First-principles data

[r2SCAN] MoMn6O12 [R-3]: compression modulus = 174 GPa
[r2SCAN] MnN [F-43m]: compression modulus = 157 GPa; vs observed: MnN (I4/mmm): bulk modulus 173 GPa (powder, X-ray diffraction in a diamond anvil cell)
[r2SCAN] CeBN [Cmcm]: compression modulus = 156 GPa
[r²SCAN+U] Mo2O3 [R-3c]: compression modulus = 196 GPa